Calculated properties

We ran GFN1-xTB (tight binding) on Pb4SnSe3Te2 in Cm (remark: without LO-TO splitting) and found that its maximum zone-center phonon frequency (no LO-TO splitting) is 194 1/cm.

When 1T-HfSe2 in P-3m1 is calculated with PBE+D3(BJ) (remark: without LO-TO splitting), the maximum zone-center phonon frequency (no LO-TO splitting) is 220 1/cm.

When SrTiO3 in P4mm (biaxially strained by +0.8% in the (001) plane) is calculated with r2SCAN (remark: without LO-TO splitting), the maximum zone-center phonon frequency (no LO-TO splitting) is 539 1/cm. In the lab, unstrained SrTiO3 (cubic perovskite, Pm-3m) shows a highest zone-centre phonon of 546.1 cm⁻¹ (single crystal, 300 K, FTIR reflectivity).

When K2RbBiI6 in Fm-3m is calculated with PBEsol (remark: without LO-TO splitting), the maximum zone-center phonon frequency (no LO-TO splitting) is 128 1/cm.